Calculated properties

Formula	Space group	Case	Method	Result	measured
full-Heusler Co2FeAl	-	-	HISS	near-Fermi-level density of states (DOS, window half-width ≈ 0.4 eV) 0.409 states/eV per atom; spin polarization near the Fermi level -38.35 %; largest on-site spin moment 3.241 μB	CoFe0.5Al0.5 (Pm-3m): ordered moment 2.68 μB (film, 10 nm, for Fe, 300 K, XMCD sum rules)
V4Rh4Co	No. 139	Cu-on-Rh substitution, 1 out of 12	HISS	near-Fermi-level density of states (DOS, window half-width ≈ 0.4 eV) 0.499 states/eV per atom	-
Cu2ZnAlTe4	No. 121	neutral Al-on-Cu antisite, supercell of 32 atoms	DFT-r2SCAN	near-Fermi-level density of states (DOS, window half-width ≈ 0.4 eV) 0.305 states/eV per atom	-
FeAl2	No. 227	Ga-on-Al substitution (14-fold site), 1 out of 16	HISS	near-Fermi-level density of states (DOS, window half-width ≈ 0.4 eV) 0.230 states/eV per atom; spin polarization near the Fermi level 22.89 %; total magnetic moment per cell 13.44 μB; largest on-site spin moment 2.204 μB	-
Ba5SbP2	No. 69	As-on-P substitution, 1 out of 8	rev-vdW-DF2	near-Fermi-level density of states (DOS, window half-width ≈ 0.4 eV) 0.540 states/eV per atom	-
Si4Sn3Ge	P-43m	-	DFT-PBEsol	near-Fermi-level density of states (DOS, window half-width ≈ 0.4 eV) 0.047 states/eV per atom; Hill-averaged shear modulus G_H 40.73 GPa; Hill Young's modulus E_H 101.1 GPa; second-order elastic constant C11 104.8 GPa; second-order elastic constant C12 45.43 GPa; second-order elastic constant C44 50.37 GPa	-
HfZrGe2	No. 166	neutral Ge monovacancy, supercell of 52 atoms	DFT-HSE06	near-Fermi-level density of states (DOS, window half-width ≈ 0.4 eV) 0.208 states/eV per atom	-
Mg6Ir2Ag	No. 164	Cd-on-Mg substitution (next to 4 Ir and 10 Mg), 1 out of 24	DFT-HSE06	near-Fermi-level density of states (DOS, window half-width ≈ 0.4 eV) 0.331 states/eV per atom	-